Simulation summary

* zinc-blende GaP in F-43m: PBEsol+D3(BJ) (remark: without LO-TO splitting) highest Γ-point phonon frequency 376 cm⁻¹ [observed: highest zone-centre phonon = 364.2 cm⁻¹ (far-infrared ellipsometry)]
* cubic SnS2O6 in Pa-3: LDA lowest zone-centre optic mode frequency (negative when imaginary) -45.48 cm⁻¹
* RbAu3Se2 in P-3m1: PBEsol (remark: without LO-TO splitting) highest Γ-point phonon frequency 247 cm⁻¹
* α′-Ag3In in Pm-3m, +1.5% biaxial strain in the (110) plane: revPBE+D3(BJ) DOS within ~0.2 eV of EF 0.283 states/eV per atom, average vF 12.52 10⁵ m/s, strain energy Es 4.615 meV per atom, mean in-plane stress (negative in compression) 2.632 GPa
* cubic Cs3BiCl6 (cesium hexachlorobismuthate(III)) in Fm-3m: MACE-MPA-0+D3(BJ) (machine-learned potential) mean atomic volume 41.1 Å3/atom [observed: Cs3BiCl6 (C2/c): volume = 36.04 Å³/atom (diffraction)]
* tetragonal Ge2SiC in P-4m2, +2% (100) biaxial strain: LAK mean atomic volume 17.5 Å3/atom
* HfZrSe4 in I-4m2, +1.5% uniaxial strain along [001]: PBEsol mean atomic volume 25.6 Å3/atom
* orthorhombic FeZn3O4 in Pmn21: r²SCAN largest local spin magnetic moment μ_spin 3.640 Bohr magnetons
* VSnSe4, freestanding sheet, -1% in-plane uniaxial strain perpendicular to the shortest lattice vector: PBE DOS within ~0.2 eV of EF 0.475 states/eV per atom
* trigonal Zr2TiN3 in P-3m1, under biaxial strain of -1.5% in the (0001) plane, other dimensions fixed: PBE DOS within ~0.2 eV of EF 0.331 states/eV per atom
* tetragonal AuMnSb in I-4m2: PBE DOS within ~0.4 eV of EF 0.265 states/eV per atom, largest local spin magnetic moment μ_spin 4.082 Bohr magnetons [observed: AuMnSb (F-43m): ordered moment = 4.2 μB (for Mn)]
* trigonal RhPt2Al in P3m1, under an applied pressure of 10 GPa: r²SCAN calculated band-gap energy 0.00 eV
* GeSb2SeTe3 in R3m, +1.2% uniaxial strain along [0001]: PBEsol strain averaged over the two transverse directions -0.339 %
* WMoS3Se in P3m1: PBE+D3(BJ) lowest zone-centre optic mode frequency (negative when imaginary) 30.76 cm⁻¹, direction-averaged optical dielectric constant 12.62, long-wavelength index of refraction (isotropic average) 3.553
* CuAlTe2 in P3m1, at 6 GPa: PBEsol a-axis lattice constant 4.105 Å, lattice constant c 6.786 Å, D_calc 5.798 g/cm³, average nearest-neighbor distance ⟨dNN⟩ 2.476 Å, shortest Te–X distance (X in the first shell) 2.445 Å, longest Te–neighbour distance in the first coordination sphere 2.644 Å [observed: CuAlTe2 (chalcopyrite, I-42d) at ambient pressure: density = 5.5 g/cm³]
* ZnTe in F-43m, +1.5% biaxial strain in the (110) plane, other dimensions held: PET-OMat-S (machine-learned potential) strain energy Es 3.890 meV per atom, mean in-plane stress (negative in compression) 1.351 GPa
* SnPbO2 in Cm: rev-vdW-DF2 reciprocal of the direction-averaged inverse hole effective mass 1.543 m0
* rhombohedral In6GaP7 in R3m: SevenNet-0 (machine-learned potential) elastic tensor component C44 27.41 GPa, Poisson's ratio (Voigt–Reuss–Hill average) 0.283, HV (empirical estimate) 4.407 GPa, longitudinal wave velocity of the polycrystalline aggregate 4.621 km/s, transverse wave speed cT in a polycrystalline solid 2.542 km/s, Debye temperature from elastic wave velocities 286.1 K
* cubic WS3 (tungsten trisulfide) in Pm-3m: PBE0 calculated band-gap energy 0.00 eV
* hexagonal MoVS4 in P-6m2: r²SCAN magnetic moment 0.16 μ_B/atom
* rhombohedral InGaPSb in R3m, +3% [11-20] uniaxial strain, lateral dimensions fixed: PBEsol average nearest-neighbor distance ⟨dNN⟩ 2.562 Å, shortest Ga–X distance (X in the first shell) 2.518 Å, longest Ga–neighbour distance in the first coordination sphere 2.663 Å
* As2S3 (arsenic trisulfide), freestanding sheet, +1% in-plane uniaxial strain perpendicular to the shortest lattice vector: PBEsol+D3 ionization potential (IP) 5.54 eV
* hexagonal SiC (silicon carbide) in P-6m2: PBEsol DOS within ~0.2 eV of EF 0.290 states/eV per atom, average vF 10.73 10⁵ m/s, energy relative to the R3m phase 1237 meV per atom
* monoclinic GaAlO3 in C2/m: PET-MAD-S 1.6 (machine-learned potential) mean atomic volume 9.8 Å3/atom
* cubic CsSb2Se6 in Fd-3m: PBE formation energy -0.18 eV per atom
* monoclinic ordered Sn0.25Si0.25Ge0.5 in Pm, +0.75% (100) biaxial strain: SevenNet-0 (machine-learned potential) mean atomic volume 25.7 Å3/atom
* β-ZrSi in Cmcm, -2.25% biaxial strain in the (010) plane: LDA DOS within ~0.2 eV of EF 0.258 states/eV per atom, strain energy Es 20.51 meV per atom, mean in-plane stress (negative in compression) -9.122 GPa
* cubic Fe9Co7 in Pm-3m, -2.4% uniaxial deformation along [110]: PBE D_calc 8.340 g/cm³, average nearest-neighbor distance ⟨dNN⟩ 2.434 Å, shortest Fe–X distance (X in the first shell) 2.434 Å, longest Fe–neighbour distance in the first coordination sphere 2.477 Å, strain averaged over the two transverse directions 0.722 %
* GeBiSbTe4 in R-3m, at 4 GPa: r²SCAN+rVV10 a-axis lattice constant 4.200 Å, lattice constant c 80.09 Å, D_calc 7.442 g/cm³, average nearest-neighbor distance ⟨dNN⟩ 2.955 Å, shortest Te–X distance (X in the first shell) 2.917 Å, longest Te–neighbour distance in the first coordination sphere 3.190 Å
* orthorhombic Ba2ZrTiO6 in Amm2: r²SCAN+rVV10 mean atomic volume 13.9 Å3/atom
* tetragonal Tl2SbBi in P4/mmm, fixed In2SbBi cell: PBE+D3(BJ) (remark: doubtful) average vF 5.605 10⁵ m/s
* NiCu2Ag in P4/mmm, on the lattice of NiCu2Zn: PBE basal-plane ρλ 8.062 10⁻¹⁶ Ω m², ρλ along the c-axis 8.106 10⁻¹⁶ Ω m²